First-principles data

Calculations on NiAs-type MgO [P63/mmc] with r2SCAN+U yield an atomic volume of 9.4 Å³ per atom. When MgO (Fm-3m) is measured, the volume is 9.33 Å³/atom (diffraction).
With r2SCAN+rVV10, we obtain for rhombohedral Ac₂MnVO₆ [R3̄] an atomic volume of 12.7 Å³ per atom.
With r2SCAN+rVV10, we obtain for triclinic GdV₃Te₆ [P1̄] an atomic volume of 28.6 Å³ per atom.
Calculations on rhombohedral Rh₃InPbS₂ [R3̄m] with r2SCAN meta-GGA yield an atomic volume of 18.4 Å³ per atom.
Calculations on tetragonal LiCuIn₂Se₄ [I4̄] with r2SCAN+rVV10 yield an atomic volume of 24.9 Å³ per atom.
Calculations on monoclinic Mn₂Hg₁₅O₃ [C2/m] with r2SCAN meta-GGA yield an atomic volume of 22.1 Å³ per atom.
With r2SCAN+rVV10, we obtain for full-Heusler Ba₂AuSb an atomic volume of 34.4 Å³ per atom.
Calculations on orthorhombic CaZrMoO₆ [P2₁2₁2] with GGA-PBE yield an atomic volume of 13.4 Å³ per atom.